{"compound": "MnTe₂ (manganese telluride)", "space_group": "No. 205", "method": "DFT (PBE)", "magnetic moment per atom [μB per atom]": 1.07}
{"compound": "NiPt", "space_group": "P3m1", "system": "spins ferromagnetic", "method": "DFT (PBEsol)", "magnetic moment per atom [μB per atom]": 0.48, "experiment": "Ni0.5Pt0.5 (alloy, Fm-3m): saturation moment per atom 0.22 μB (average moment per atom)"}
{"compound": "Cr₃FeSi₄ (chromium iron silicide)", "space_group": "No. 146", "system": "(0001)-plane biaxial strain: +3.6%", "method": "DFT (LDA)", "magnetic moment per atom [μB per atom]": 0.00}
{"compound": "TaTi₂MoCN₃", "space_group": "No. 156", "method": "DFT (r2SCAN)", "magnetic moment per atom [μB per atom]": 0.20}
{"compound": "Mo6CoPt", "space_group": "Pm-3", "method": "DFT (PBEsol)", "magnetic moment per atom [μB per atom]": 0.20}
{"compound": "Sc₂Co₁₂P₇ (scandium cobalt phosphide)", "space_group": "No. 174", "method": "DFT (PBE)", "magnetic moment per atom [μB per atom]": 0.23}
{"compound": "intermetallic RhNiCu", "space_group": "No. 107", "system": "+2% biaxial strain in (001), no Poisson relaxation", "method": "DFT (LDA)", "magnetic moment per atom [μB per atom]": 0.33}
{"compound": "intermetallic YFe₃GaBi", "space_group": "No. 187", "method": "WC", "remark": "not the ground state", "magnetic moment per atom [μB per atom]": 0.86}
{"compound": "CuMn₂BiSe₄ (copper manganese bismuth selenide)", "space_group": "No. 8", "method": "mBJ", "magnetic moment per atom [μB per atom]": 0.00}
{"compound": "intermetallic CoAl", "space_group": "No. 221", "system": "constrained to the RhAl lattice", "method": "DFT (PBEsol)", "remark": "doubtful", "magnetic moment per atom [μB per atom]": 0.00}
{"compound": "Ba₂CoMnO₅ (barium cobalt manganese oxide)", "space_group": "No. 46", "method": "PBE+U", "magnetic moment per atom [μB per atom]": 0.00}
{"compound": "Mn₃CoSi₄ (manganese cobalt silicide)", "space_group": "No. 146", "system": "-3% [0001] uniaxial strain", "method": "vdW-DF-cx", "magnetic moment per atom [μB per atom]": 0.17}
{"compound": "BaCoOSe", "space_group": "No. 63", "system": "(001)-plane biaxial strain: +2.4%", "method": "DFT (PBE)", "magnetic moment per atom [μB per atom]": 0.75}
{"compound": "MnZnSe₂ (manganese zinc selenide)", "space_group": "No. 156", "system": "-2.4% biaxial strain in (112̄0), no Poisson relaxation", "method": "BLYP", "magnetic moment per atom [μB per atom]": 1.25}
{"compound": "CuF₂ (copper fluoride)", "system": "ultrathin sheet", "method": "PBE+U", "magnetic moment per atom [μB per atom]": 0.33}
{"compound": "K2CuCl4", "space_group": "P4/mmm", "system": "on the lattice of K2PdCl4", "method": "r2SCAN+rVV10", "magnetic moment per atom [μB per atom]": 0.14}
{"compound": "HgBa₂CoO₄ (mercury barium cobalt oxide)", "space_group": "No. 123", "system": "+1.5% [100] uniaxial strain", "method": "HSEsol", "magnetic moment per atom [μB per atom]": 0.37}
{"compound": "CuFeS₂O₈", "space_group": "No. 12", "method": "DFT (PBE)", "magnetic moment per atom [μB per atom]": 0.38}
{"compound": "intermetallic MgFe₁₂Cd₁₂Al₄", "space_group": "No. 217", "method": "DFT (PBE)", "magnetic moment per atom [μB per atom]": 0.95}
{"compound": "intermetallic Mn₂CoPd", "space_group": "No. 123", "system": "+2% [001] uniaxial strain", "method": "DFT (LDA)", "magnetic moment per atom [μB per atom]": 2.17}
{"compound": "intermetallic MnFeCo₆", "space_group": "No. 123", "system": "+1.6% biaxial strain in (110), no Poisson relaxation", "method": "DFT (PBEsol)", "remark": "doubtful", "magnetic moment per atom [μB per atom]": 0.95}
{"compound": "intermetallic WCo", "space_group": "No. 221", "method": "DFT (LDA)", "magnetic moment per atom [μB per atom]": 0.00}
{"compound": "TiVO3", "space_group": "R3c", "system": "at 5 GPa", "method": "DFT (r2SCAN)", "magnetic moment per atom [μB per atom]": 0.60}
{"compound": "intermetallic Ta₄OsFe₂Ir", "space_group": "No. 166", "system": "-2.4% [0001] uniaxial strain", "method": "DFT (PBE)", "magnetic moment per atom [μB per atom]": 0.45}